Simulation summary

We ran DFT (LDA) on stannite-type Cu2GeSe4Zn and found that its V/N is 20.7 Å3/atom. In the lab, it shows a volume of 21.73 Å³/atom (diffraction).

When Hf3TaS6TeSe [Cm] is calculated with MN12-SX, the D(E) averaged from about 0.4 eV below to about 0.4 eV above E_F is 0.309 states/eV per atom.

We ran DFT-HSE06 on Rh3Zn2Sb [P-3m1] (remark: without LO-TO splitting) and found that its highest phonon wavenumber at q = 0 (without LO–TO splitting) is 206 1/cm.

When Ti3Cu4 [I4/mmm] (-1% biaxial strain in the (001) plane) is calculated with DFT-HSE06, the magnetic moment per atom is 0.09 μB/atom.

When ordered Ta0.5Nb0.5Au4 [Cmmm] is calculated with DFT-r2SCAN, the D(E) averaged from about 0.4 eV below to about 0.4 eV above E_F is 0.449 states/eV per atom, the max. Γ phonon freq. (computed cell) is 205.5 1/cm and the ΔH_mix relative to TaAu4 (I4/mmm) and NbAu4 (I4/mmm) is -1.040 meV atom⁻¹.

We ran DFT-PBEsol on BeLiP [P-6m2] (remark: doubtful: the cell is unstable against strain in DFT) and found that its elastic tensor component C11 is 34.56 GPa, its elastic tensor component C12 is 223.7 GPa, its elastic tensor component C13 is -15.08 GPa, its elastic tensor component C33 is 161.2 GPa and its elastic tensor component C44 is -32.55 GPa.

We ran PET-OMAD-S (machine-learned potential) on Al3Ca2 [Fdd2] (remark: without LO-TO splitting) and found that its highest phonon wavenumber at q = 0 (without LO–TO splitting) is 347 1/cm.

We ran r2SCAN+SOC on Mg2ZnCdTe4 [Pm] and found that its V/N is 32.8 Å3/atom.

When AgK2Rb3Sb2 [R-3m] is calculated with revPBE0, the calculated band gap E_g is 1.88 eV.

When CaOSZn [P63mc] (-1.5% uniaxial strain along [11-20]) is calculated with SCAN+rVV10, the V/N is 17.0 Å3/atom.

When ordered Mg0.2Cd0.2Zn0.6S [R3m] (+2% biaxial strain in the (0001) plane) is calculated with PET-OMat-S (machine-learned potential), the total energy per atom referenced to zero strain is 6.160 meV atom⁻¹ and the mean in-plane normal stress in the tension-positive convention is 2.200 GPa.

We ran DFT-r2SCAN on C4Mo2SiTa [P3m1] and found that its D(E) averaged from about 0.2 eV below to about 0.2 eV above E_F is 0.120 states/eV per atom.